formula & symmetry & system & measured & method & remark & result \\
\hline
Ta$_{5}$Ni intermetallic & C2/m, monoclinic & - & - & DFT (PBEsol) & - & atomic volume 16.6 Å3/atom \\
bromine(V) fluoride (BrF$_{5}$) & Cmc2$_{1}$, orthorhombic & - & - & rev-vdW-DF2 & doubtful: two programs disagree under rev-vdW-DF2 & atomic volume 15.6 Å3/atom \\
MgMo5S8 & F-43m & - & - & DFT (PBEsol) & - & bulk modulus 136 GPa \\
Rb3MnCl5 & I4/mcm & - & - & PET-OMat-S (machine-learned potential) & - & enthalpy of formation -1.86 eV/atom \\
Cr$_{2}$MoVN$_{4}$ (chromium molybdenum vanadium nitride) & P3m1, trigonal & P3m1 order with 4% unlike pairs & - & WC & doubtful: it includes the strain energy of another functional's geometry & total energy minus that of the P$\bar{6}$m2 configuration in which 18% of pairs are unlike 9.404 meV/atom \\
PdPtSi$_{2}$ (palladium platinum silicide) & P4mm, tetragonal & +1% uniaxial strain along [100] & - & r2SCAN meta-GGA & - & calculated energy band gap 0.00 eV \\
Zr$_{2}$RuPt$_{3}$Si$_{4}$ (zirconium ruthenium platinum silicide) & P$\bar{4}$m2, tetragonal & at 20 GPa & - & r2SCAN meta-GGA & - & relative volume variation -7.983 % \\
Al3 Mg3 O14 Si2 Ta1 & P321, trigonal & - & - & DFT (PBEsol) & doubtful & electron effective mass m* 2.87 m_0 \\
VNb$_{2}$WSe$_{8}$ (vanadium niobium tungsten selenide) & Pmm2, orthorhombic & - & - & rVV10 & doubtful & magnetic moment per atom 0.16 μ_B/atom \\
TaF3Cl & Pm-3m & - & - & PET-OMat-S (machine-learned potential) & - & atomic volume 13.7 Å3/atom \\
pyrite-type platinum diphosphide & - & - & - & DFT (PBEsol) & - & elastic modulus C$_{44}$ 99.32 GPa; ν$_{H}$ 0.238; longitudinal wave velocity of the polycrystalline aggregate 6.268 km s⁻¹; aggregate shear-wave velocity V$_{S}$ 3.675 km s⁻¹; Debye temperature from elastic constants 487.8 K \\
C$_{6}$H$_{6}$AlIO$_{2}$ & P$\bar{1}$, triclinic & at 1 GPa & - & HSE06+D3 & - & calculated energy band gap 3.92 eV \\
Ba3 N3 Si1 & R$\bar{3}$, rhombohedral & - & - & MACE-MPA-0+D3(BJ) (machine-learned potential) & without LO-TO splitting & highest-frequency Γ mode without LO–TO splitting 747 cm-1 \\
Ta$_{2}$W$_{3}$Al$_{2}$ intermetallic & R$\bar{3}$m, rhombohedral & - & - & SCAN+rVV10 & - & calculated energy band gap 0.00 eV \\
CrB-type vanadium monoboride & Cmcm, orthorhombic & -4.5% uniaxial strain along [010] & - & r2SCAN meta-GGA & - & average DOS within approximately ±0.2 eV of the Fermi level 0.272 states/eV per atom; Fermi-surface average of v$_{F}$ 3.797 10⁵ m/s; energy relative to the unstrained structure 41.19 meV/atom; longitudinal stress in uniaxial tension (+) or compression (−) -33.71 GPa \\
lanthanum yttriate (LaYO$_{3}$) & R$\bar{3}$, rhombohedral & -0.75% biaxial strain in the (11-20) plane & - & PET-MAD-S 1.6 (machine-learned potential) & - & atomic volume 15.9 Å3/atom \\
La5As4P & I4/mmm & - & - & r2SCAN meta-GGA & - & enthalpy of formation -1.85 eV/atom \\
indium gallium zinc oxide (InGaZnO$_{4}$) & R3m, rhombohedral & +1.5% shear strain between [11-20] and [1-100] & - & r2SCAN meta-GGA & doubtful & hole conductivity effective mass (directional harmonic mean) 1.250 m_0 \\
BaSrHg$_{2}$Sb$_{2}$ (barium strontium mercury antimonide) & P$\bar{3}$m1, trigonal & at 2 GPa & - & PET-OMAD-S (machine-learned potential) & - & atomic volume 29.1 Å3/atom \\
rocksalt mercuric selenide & Fm$\bar{3}$m, cubic & started as rocksalt & HgSe (F-43m): formation enthalpy -10.35 kcal/mol (298 K) & OFR2 & - & enthalpy of formation -0.13 eV/atom \\
sulfur(IV) oxide (SO$_{2}$) & Cc, monoclinic & - & - & HSE06+D3 & - & average distance from the S site to its 3 nearest neighbors 1.904 Å \\
L12 titanium trialuminide & - & - & TiAl3 (I4/mmm): bulk modulus 97 GPa (ultrasonic pulse echo) & optB88-vdW & - & bulk modulus 98 GPa \\
wurtzite-kesterite CZSiS & - & -4.5% biaxial strain in the (001) plane, other dimensions held & unstrained Cu2ZnSiS4 (α, orthorhombic): band gap 3.04 eV & GW (G0W0@r2SCAN) & - & calculated energy band gap 2.89 eV \\
CsAs4N3O6 & P6/mmm & - & - & mBJ & - & hole conductivity effective mass (directional harmonic mean) 2.829 m_0 \\